DFT-HSE06 run on rhombohedral LiNbO3 in No. 161, Ga_Nb, 1 out of 8 (remark: doubtful: it includes the strain energy of another functional's geometry) finished: energy of substitution = 8.42 eV
rev-vdW-DF2 run on monoclinic CdInGaO4 in No. 8, F_O (next to 2 Cd, 1 Ga and 1 In), 1 out of 16 finished: calculated HOMO-LUMO gap = 0.000 eV
DFT-PBEsol run on triclinic AgLiCdSiSe3S in No. 1 (remark: doubtful) finished: m_h* (harmonic average over directions) = 0.800 m_e
HISS run on tetragonal VO in No. 129, (100) facet, slab thickness = 12.6 Å finished: DOS near E_F (about ±0.2 eV) = 0.184 states/eV per atom
TPSS run on PdSiS3 in C2/m, Sb substituting for Pd, 1 in 6 (remark: doubtful: the moment doesn't fit the electron count, so bands are partly filled on this k-mesh) finished: net magnetic moment of the simulation cell (spin only) = 0.869 Bohr magnetons, largest local magnetic moment (spin contribution) = 0.391 Bohr magnetons
SevenNet-l3i5 (machine-learned potential) run on hexagonal URuSb in No. 189, Ir_Ru (next to 3 Sb and 6 U), 1 out of 9 finished: energy of substitution = -0.72 eV
DFT-HSE06 run on MoPt3 in Pmmm, (110) surface, 9.0 Å film (remark: doubtful: it includes the strain energy of another functional's geometry) finished: surface energy per unit area = 1.96 J/m²
HSEsol run on monoclinic Bi2Te2S in No. 12 finished: calculated band gap = 0.71 eV [experiment: Bi2Te2S (R-3m): band gap = 0.22 eV (polycrystal, from the Seebeck coefficient against temperature)]
WC run on hexagonal LiCaSn in No. 187, (11-20) facet, slab thickness = 7.3 Å finished: vacuum work function = 3.02 eV
DFT-PBEsol run on VW, (100) film, about 8 Å thick, with Ta for the outermost V finished: vacuum work function = 4.17 eV
DFT-r2SCAN run on orthorhombic CaZrF6 in No. 67, neutral Ca_Zr, 32 atoms per supercell finished: net magnetic moment of the simulation cell (spin only) = 2 Bohr magnetons
PET-OMat-S (machine-learned potential) run on tetragonal Ti2Mo2Rh in No. 139 finished: modulus of rigidity (Hill average) = 84.51 GPa, aggregate Young's modulus Y (VRH) = 221.2 GPa, C11 = 313.9 GPa, C12 = 146.2 GPa, C13 = 120.6 GPa, C33 = 331.2 GPa
DFT-r2SCAN run on Ga5AlP6 in Pmm2, Se substituting for P (site 1 of 4), 1 in 12 finished: energy of substitution = 0.92 eV
DFT (LDA) run on hexagonal ZrSeTe in No. 186 finished: DOS near E_F (about ±0.2 eV) = 0.241 states/eV per atom
DFT-r2SCAN run on rhombohedral Zr2Ti3C5 in No. 166, neutral V_Zr, 40 atoms per supercell finished: average displacement of first-nearest-neighbor atoms away from the defect site = 0.074 angstrom, maximum host-atom displacement = 0.083 angstrom
DFT-r2SCAN run on tetragonal Mg2Y3Sc in No. 123, (101) facet, slab thickness = 10.4 Å finished: vacuum work function = 3.29 eV
DFT-HSE06 run on trigonal InAlAs2 in No. 156, (11-20) facet, slab thickness = 4.1 Å finished: mean nearest-neighbour distance = 2.449 angstrom, film thickness t from the outermost nuclear positions = 2.753 angstrom, shortest interatomic contact = 2.401 angstrom
mBEEF run on In3P2As in P63mc, (10-10) surface, 3.6 Å film finished: EA = 3.63 eV
DFT-r2SCAN run on orthorhombic FeAl in No. 74, (110) facet, slab thickness = 9.6 Å finished: vacuum work function = 4.34 eV
DFT-r2SCAN run on monoclinic Ti2TaAl9 in No. 12, (100) facet, slab thickness = 6.8 Å finished: vacuum work function = 4.39 eV
DFT-PBEsol run on RbScGeBr6 in P312, Ti substituting for Sc, 1 in 6 finished: energy of substitution = 2.31 eV
OFR2 run on orthorhombic ZrCuSn in No. 62 finished: DOS near E_F (about ±0.4 eV) = 0.457 states/eV per atom
DFT-PBEsol run on FeRh4 in I4/mmm (remark: not the ground state) finished: DOS near E_F (about ±0.4 eV) = 1.327 states/eV per atom, DOS spin polarization near E_F = 3.46 %, largest local magnetic moment (spin contribution) = 2.452 Bohr magnetons
DFT-HSE06 run on rhombohedral Mo2GaC in No. 160 (remark: doubtful: it includes the strain energy of another functional's geometry) finished: ΔH_f = -0.14 eV per atom